Calculated properties

We ran SevenNet-0 (machine-learned potential) on IrCuAl2 intermetallic [P4/mmm, No. 123] and found that its V/N is 14 Å3/atom. When potassium tantalum niobium selenide (K2TaNbSe6) [P4/mmm, No. 123] is calculated with LDA, the V/N is 25 Å3/atom. We ran optB86b-vdW on O2PbSTi [Amm2, No. 38] and found that its V/N is 16 Å3/atom. When Ge3O8Sn [Immm, No. 71] (uniaxial strain ∥ [010]: +1.6%) is calculated with GGA-PBEsol, the V/N is 10 Å3/atom. When FHY [F-43m, No. 216] (at 4 GPa) is calculated with LDA, the V/N is 12 Å3/atom. When magnesium zinc tin oxide (MgZnSn2O6) [R3, No. 146] (at 6 GPa) is calculated with SevenNet-0 (machine-learned potential), the V/N is 11 Å3/atom. When titanium chromium nitride (Ti5Cr2N7) [C2/m, No. 12] (ordered C2/m structure with 48% unlike-atom pairs) is calculated with GGA-PBEsol, the V/N is 9 Å3/atom. In experiments on WP2 (Cmc21), the volume is 14.64 Å³/atom (diffraction). We ran GGA-PBE on WP2 (tungsten diphosphide) [Pa-3, No. 205] and found that its V/N is 17 Å3/atom.